First-principles data

Formula, Space group, Case, experiment, Functional, Remark, V/N [Å³/atom]
MnN, P-62m, -, -, HSE06, doubtful, 10.8
YAlO3, Pnma, -0.8% biaxial strain in the (001) plane, unstrained YAlO3 (P63/mmc): volume 12.34 Å³/atom (diffraction), mBEEF, -, 10.1